r²SCAN gives Rb2Fe5O9 (space group P-3m1) an energy of formation of -1.68 eV/atom.
GGA-PBE gives ZrAs2O7 (space group R-3) an energy of formation of -1.85 eV/atom.
r2SCAN fit to orders gives VSiO3 (space group R-3) (transition: Néel) a Curie-Weiss temperature by the fit to orders of -2070 K, a magnon bandwidth by the fit to orders of 337 meV and a magnon speed by the fit to orders of 98.2 km/s.
r2SCAN+rVV10 gives MnCrTeI (space group P-3m1) a calculated least direct gap of 1.15 eV.
r2SCANh predicts that NaLi3TiO4 (space group Fmm2) has a net moment of 0.00 μB/atom.
HSE gives RbMoReAs2 (space group P-6m2) a calculated band gap of 0.47 eV.
PBEsol+DMFT at 600 K, paramagnetic predicts that Sr2FeO4 (space group I4/mmm) (double counting: following, kelvin: 600) has a paramagnet's gap by DMFT of 0.0 eV, a paramagnet's largest lasting local moment along one axis by DMFT of 3.7 μB and a largest instantaneous local moment along one axis by DMFT of 3.90 μB.
r2SCAN+rVV10 gives caesium lead iodide (space group P4/mbm) an energy of formation of -1.16 eV/atom. Experiment gives CsPbI3 (Pnma) a formation enthalpy of -538.9 kJ/mol, or -1.117 eV/atom (solution calorimetry in DMSO).
G0W0 with the Bethe-Salpeter equation (from r2SCAN) gives Sr2BN2Cl (space group Pnma) an energy of the lowest direct exciton by G0W0 and the Bethe-Salpeter equation of 4.29 eV and a calculated binding energy of the exciton that the optical gap counts of 0.60 eV.
r2SCAN+rVV10 predicts that Al3SbSe4 (space group P21/m) has an energy of formation of -0.81 eV/atom.
r²SCAN gives BaCu2Te2 (space group Pnma) an energy of formation of -0.86 eV/atom.
a fit to the RPA's screening (on r2SCAN's bands) gives potassium manganate(VII) (space group I4_1/a) an inverse range of the screening of 1.35 Å⁻¹.
r²SCAN gives Ca12Mg2Cu5 (space group Imm2) a density of 2.42 g/cm³, an energy above competing phases of 66 meV/atom, a cohesive energy of 2.54 eV/atom and a states at Fermi level of 0.86 per eV per atom.
r2SCAN+D4 predicts that ZrOSe (space group P4/nmm) has a density of 6.91 g/cm³ and an energy above competing phases of 39 meV/atom.
r²SCAN gives TlLa2CuO6 (space group P21/c) an energy of formation of -2.18 eV/atom.
r2SCAN+U fit to orders, mean field predicts that BaSrCo2O5 (space group P4/mbm) (transition: Néel) has a mean-field Néel temperature by the fit to orders of 954 K.
GGA-PBE gives LaIn3 (space group P6_3/mmc) an energy of formation of -0.48 eV/atom. Measurements on LaIn3 (AuCu3 type, Pm-3m) find a formation enthalpy of -209 kJ/mol (298 K, calorimetry).
r2SCAN+U predicts that lithium cobalt phosphate (space group Cc) has a calculated band gap of 4.12 eV. As measured, LiCoPO4 (Pnma) has an optical gap of 4.6 eV (powder, main absorption edge in diffuse reflectance).
r²SCAN gives YFe4N4 (space group I4/m) a volume of 10.8 Å³/atom.
r²SCAN predicts that Ag3Au2Cd (space group P-62m) has a volume of 17.8 Å³/atom.
HSE gives lead carbonate (space group Cc) a calculated least direct gap of 5.24 eV. As measured, PbCO3 (Pnma) has a band gap of 4.4 eV.
r²SCAN gives MnFeCoB (space group F-43m) a shear modulus of 95 GPa and a Young's modulus of 251 GPa.
r2SCAN+U gives NaFe2O4 (space group P2/m) a volume of 11.7 Å³/atom.
r2SCAN+rVV10 predicts that InP3 (space group R-3m) has a density of 4.30 g/cm³, an energy above competing phases of 24 meV/atom, a cohesive energy of 3.47 eV/atom and a states at Fermi level of 0.10 per eV per atom.